crystal; space group; method; remark; result; measured
rhombohedral diantimony tritelluride; -; optB88-vdW; -; "elastic constant C33 28.6 GPa; elastic constant C44 19.4 GPa; elastic constant C66 25.3 GPa"; -
cubic cesium hexabromostannate(IV); -; BEEF-vdW; -; atomic volume 40.7 Å3/atom; -
stibnite diantimony trisulfide; Pnma; RPBE; "it relaxed far from the starting structure; of the electrons alone, at long wavelengths"; "index of refraction (n) 2.65; optical birefringence 1.28"; refractive index 4.49 (stibnite, at 589.3 nm, lower of two directional values), size of the birefringence 0.61 (stibnite, single crystal, at 610 nm, difference of two measured principal indices)
magnesite (MgCO3); R-3c; BLYP; -; atomic volume 9.8 Å3/atom; volume 9.32 Å³/atom (diffraction)